With PET-OMat-S (machine-learned potential), we obtain for the (11-20) surface plane of magnesium mercury zinc selenide Mg2HgZn2Se5 (#160) (film thickness 8.3 Å) an E_surf of 0.28 J m-2.
Calculations on a phosphorus substitutional on germanium (site 3 of 10) in Ge10Si5C (#6) (substitution level 1/20) with PET-OMat-S (machine-learned potential) yield a substitution energy E_sub of -0.23 eV.
With LDA, we obtain for the (101) surface plane of SrRh2Sn2 intermetallic (#139) (film thickness 4.1 Å) (remark: doubtful) a WF of 4.35 eV.
Calculations on β-molybdenum monoboride (#63) with r²SCAN yield an E_form of -0.51 eV/atom. In experiments on MoB (phase not stated), the formation enthalpy is -21 kcal/mol (298 K).
Calculations on an iron substitutional on chromium in CrAu6In intermetallic (#123) (substitution level 1/4) with r²SCAN (remark: not the ground state; doubtful: the run may have ended in a false, metastable or unconverged electronic or spin state) yield a density of electronic states g(E) within roughly 0.4 eV on either side of the Fermi level of 0.392 states/eV per atom and a near-E_F spin polarization of -4.10 %.
Calculations on CoNi2Ga intermetallic (#123) with SCAN+rVV10 yield a density of electronic states g(E) within roughly 0.4 eV on either side of the Fermi level of 0.550 states/eV per atom, a near-E_F spin polarization of -44.03 % and a largest local magnetic moment (spin contribution) of 1.724 μ_B.
With r²SCAN, we obtain for a neutral titanium vacancy defect (site 2 of 4) in titanium tantalum carbide Ti8Ta2C5 (#2) (30-atom simulation cell, with respect to the elemental phases) a ΔE_f of 4.55 eV.
With PET-OMat-S (machine-learned potential), we obtain for an aluminum substitutional on silicon (site 7 of 8) in ruthenium cobalt nickel silicide RuCoNi6Si8 (#6) (substitution level 1/16) a substitution energy E_sub of 0.15 eV.
Calculations on Al substituting for Ta in KTaO3 (Pm-3m) (1 in 8) with WC yield a M_tot per cell of 1.919 μ_B and a largest local magnetic moment (spin contribution) of 0.192 μ_B.
Calculations on a neutral tin vacancy defect (4-fold site) in strontium palladium tin arsenide Sr2Pd4Sn3As (#115) (supercell of 30 atoms) with GGA-PBEsol yield a density of electronic states g(E) within roughly 0.4 eV on either side of the Fermi level of 0.493 states/eV per atom.
With r²SCAN, we obtain for the (100) surface plane of Ni2AuIn intermetallic (#119) (film thickness 5.7 Å) a WF of 4.57 eV.
With r²SCAN, we obtain for Ga substituting for Sn in SnSi9 (I-4) (1 in 4) a lattice constant a of 8.733 Å, a c-axis lattice parameter of 5.525 Å, a mean dopant–neighbour distance over the 4 closest atoms of 2.416 Å and a relative change in volume per atom of -1.077 %.
With LDA, we obtain for CsTaAsPO8 (#8) (remark: doubtful) an effective mass of electrons of 1.23 m_e.
Calculations on the (001) surface plane of iron cobalt silicide Fe5Co6Si (#71) (film thickness 17.7 Å) with GGA-PBEsol yield an average nearest-neighbor distance of 2.383 Å, a slab thickness between the outermost nuclei of 15.88 Å and a min. internuclear distance of 2.304 Å.
Calculations on an isolated sheet of Ge8S3Se3Te2 (#8) (layer number N = 1) with r2SCAN+rVV10 yield an average nearest-neighbor distance of 2.510 Å, a z_max − z_min of the atomic positions of 8.206 Å, a lattice constant a of 7.591 Å and a cell length b of 9.276 Å.
With r²SCAN, we obtain for a neutral Si vacancy (4-fold site) in Ca2Cu4ZnSi3 (P-4m2) (30-atom cell) a mean radial shift ⟨Δr⟩ of the defect's first neighbours (negative if inward) of 0.086 Å and a maximum host-atom displacement of 0.131 Å.
Calculations on Zn substituting for Ga in BiGaO3 (P21/c) (1 in 8) with SOGGA yield a M_tot per cell of 1 μ_B and a largest local magnetic moment (spin contribution) of 0.169 μ_B.
With HISS, we obtain for the (010) surface plane of copper cadmium aluminum sulfide CuCdAlS3 (#8) (film thickness 5.7 Å) an EA of 3.70 eV.
Calculations on BaAgSeF (#129) with HSE yield a calculated largest gap near E_F of 2.245 eV and a calculated electronic gap between occupied and empty levels of 2.245 eV.
With OFR2, we obtain for the scandium tin silicide Sc3Sn4Si (#174) a density of electronic states g(E) within roughly 0.4 eV on either side of the Fermi level of 0.597 states/eV per atom.
With mBEEF, we obtain for the (100) surface plane of Ru2PtCuAl2 intermetallic (#65) (film thickness 8.3 Å) (remark: doubtful: it includes the strain energy of another functional's geometry) an E_surf of 2.26 J m-2.
With rev-vdW-DF2, we obtain for the calcium iridium indium nitride Ca2IrInN (#123) a density of electronic states g(E) within roughly 0.4 eV on either side of the Fermi level of 0.455 states/eV per atom.
With r²SCAN, we obtain for Ti substituting for Cu in CuBS2 (I-42d) (25% Ti) a calculated largest gap near E_F of 0.941 eV and a calculated electronic gap between occupied and empty levels of 0.000 eV. As measured, CuBS2 (I-42d) has an optical gap of 3.61 eV (at an unstated temperature, by diffuse reflectance, on a powder).
With BEEF-vdW, we obtain for a neutral Zr vacancy in ZrIrCuAl (F-43m) (32-atom cell, from the pure elements) (remark: doubtful: it includes the strain energy of another functional's geometry) a ΔE_f of 0.94 eV.